MoTe2 (P21/m): calculated and measured properties

Bulk modulus. Experiment gives 24 GPa (1T' monoclinic, high-pressure XRD equation of state). Calculations give 39.7 GPa with r2SCAN+rVV10 and 37 GPa with r2SCAN+D4.

Formation energy. Experiment gives -84 kJ/mol, or -0.2902 eV/atom (formation enthalpy, powder, 298.15 K, quoted from O'Hare and Hope). Calculations give -0.172 eV/atom with rVV10, -0.288 eV/atom with r2SCAN+D3(BJ), -0.315 eV/atom with HSE06+D3(BJ), -0.242 eV/atom with rev-vdW-DF2, -0.291 eV/atom with r2SCAN+rVV10, -0.249 eV/atom with PBE+D3(BJ), -0.297 eV/atom with r2SCAN+D4, -0.25 eV/atom with vdW-DF-cx and -0.242 eV/atom with vdW-DF3-opt2.

Density. Measurements give 7.67 g/cm³ (β, monoclinic). Calculations give 7.39 g/cm³ with r2SCAN+D4, 7.66 g/cm³ with vdW-DF3-opt2, 8.018 g/cm³ with PBE+D3(BJ), 7.82 g/cm³ with vdW-DF-cx, 7.626 g/cm³ with rev-vdW-DF2, 7.56 g/cm³ with r2SCAN+D3(BJ) and 7.46 g/cm³ with r2SCAN+rVV10.